Calculated properties

- Nb4Te3 (space group R-3m, No. 166): LAK (remark: doubtful: it includes the strain energy of another functional's geometry) ΔHf 0.23 eV/atom
- Fe4V4Ge7 (space group I4/mmm, No. 139): GGA-PBE ΔHf -0.17 eV/atom
- AgCuIn2 (space group P3m1, No. 156): r²SCAN (remark: doubtful: it includes the strain energy of another functional's geometry) ΔHf 0.15 eV/atom
- InGaTe2 (space group P-6m2, No. 187): r2SCAN+D3(BJ)-ATM ΔHf -0.42 eV/atom
- PdSe (palladium(II) selenide) (space group P6_3/mmc, No. 194): WC ΔHf -0.29 eV/atom
- MgCd2ZnS4 (space group P3m1, No. 156): PET-OMat-S+D3(BJ) (machine-learned potential) ΔHf -0.92 eV/atom
- BaSnSTe (space group Pmm2, No. 25): GGA-PBEsol ΔHf -0.98 eV/atom
- CuHg3 (space group Pm-3m, No. 221): GGA-PBEsol ΔHf 0.19 eV/atom
- Cd3Se2Te (space group Immm, No. 71): GGA-PBEsol (remark: doubtful: it includes the strain energy of another functional's geometry) ΔHf -0.37 eV/atom
- BaSi2 (barium disilicide) (space group Pnma, No. 62): PET-MAD-S 1.6 (machine-learned potential) ΔHf -0.47 eV/atom; vs experimental value: formation enthalpy = -36.6 kcal/mol (298 K)
- Si3GeAs4SeO (space group P1): GGA-PBEsol ΔHf -0.31 eV/atom
- VSi4C5 (space group Imm2, No. 44): GGA-PBE (remark: doubtful: it includes the strain energy of another functional's geometry) ΔHf -0.08 eV/atom
- PdCo3Si8 (space group Cmmm): SevenNet-0 (machine-learned potential) ΔHf -0.42 eV/atom
- ScGe2SbTe5 (space group P3m1, No. 156): LDA (remark: doubtful: it includes the strain energy of another functional's geometry) ΔHf -0.39 eV/atom
- In2SeS (space group R3m, No. 160): PBE+D3(BJ) ΔHf -0.53 eV/atom
- Mg2CdZnO4 (space group C2/m, No. 12): GGA-PBEsol ΔHf -1.98 eV/atom
- CdMgTe2 (space group P3m1): GGA-PBEsol ΔHf -0.60 eV/atom
- TaMoS2Se2 (space group P3m1, No. 156): AM05 (remark: doubtful: it includes the strain energy of another functional's geometry) ΔHf -0.84 eV/atom
- LaAl3O6 (space group P3m1, No. 156): r²SCAN (remark: doubtful: it includes the strain energy of another functional's geometry) ΔHf -2.93 eV/atom
- CoCu3 (space group Cmmm): PW91 (remark: doubtful: it includes the strain energy of another functional's geometry) ΔHf 0.13 eV/atom
- MgNi2O4 (space group I4_1/amd, No. 141): PBE+U ΔHf -1.59 eV/atom
- RuNiGe (space group P6_3/mmc, No. 194): PET-OMat-S (machine-learned potential) ΔHf -0.07 eV/atom
- CdZnTe2 (space group P3m1, No. 156): r²SCAN (remark: doubtful: it includes the strain energy of another functional's geometry) ΔHf -0.54 eV/atom
- Rb4Cu3CoF12 (space group Amm2): PBE+U ΔHf -2.42 eV/atom
- SiSn (space group Amm2, No. 38): GGA-PBE ΔHf 0.35 eV/atom
- RbCaBr2I (space group Pmma, No. 51): MACE-MPA-0 (machine-learned potential) ΔHf -1.96 eV/atom
- TaNbN2 (space group P-6, No. 174): GGA-PBE (remark: doubtful: it includes the strain energy of another functional's geometry) ΔHf -1.16 eV/atom
- CaIrO3 (space group Cmcm): GGA-PBEsol ΔHf -1.79 eV/atom
- CsTlBrF2 (space group Imm2): PET-MAD-S 1.6 (machine-learned potential) ΔHf -2.09 eV/atom
- γ-silicon nitride: GGA-PBE (remark: doubtful: it includes the strain energy of another functional's geometry) ΔHf -0.98 eV/atom; vs experimental value: formation enthalpy = -776 kJ/mol (powder, oxide melt drop solution calorimetry)
- Hf2WSiO8 (space group Pm): GGA-PBE (remark: doubtful: it includes the strain energy of another functional's geometry) ΔHf -2.68 eV/atom
- FeSn2 (iron distannide) (space group P4/mmm, No. 123): r²SCAN (remark: doubtful: it includes the strain energy of another functional's geometry) ΔHf 0.21 eV/atom